First-principles data

Formula & Space group & System & Functional & Result & measured \\
\hline
Zn$_2$SSe & No. 115 & +1.6% biaxial strain in the (001) plane & LDA & average volume per atom 20 Å^3/atom & - \\
Pt & No. 225 & +3% uniaxial strain along [001], other dimensions held & SCAN & ρλ figure of merit for basal-plane transport 3.588 10⁻¹⁶ Ω m²; ρλ figure of merit for c-axis transport 3.684 10⁻¹⁶ Ω m²; strain energy per atom 13.40 meV atom⁻¹; axial stress under uniaxial loading (tensile positive) 9.660 GPa & - \\
BeMgSi$_2$As$_4$ & No. 121 & - & PET-OMAD-S (machine-learned potential) & bulk modulus B 69 GPa & - \\
NaO$_3$ & No. 4 & +0.5% uniaxial strain along [001] & PBEsol & density of states within about 0.2 eV of the Fermi energy 1.157 states/eV per atom & - \\
Mo$_4$S$_5$Se$_3$ & No. 156 & - & HSE06+D3(BJ) & average volume per atom 17 Å^3/atom & - \\
InGeTe2 & R-3m & - & optB88-vdW & average volume per atom 29 Å^3/atom & - \\
BaBi$_2$O$_6$ & No. 162 & on the lattice of SrBi2O6 & r2SCAN & ⟨d$_{NN}$⟩ 2.152 angstrom; mean Ba-site bond distance (CN = 6) 2.621 angstrom & - \\
AgAlSe$_2$ & No. 156 & - & MACE-MPA-0 (machine-learned potential) & average volume per atom 22 Å^3/atom & AgAlSe2 (I-42d): volume = 23.83 Å³/atom (diffraction) \\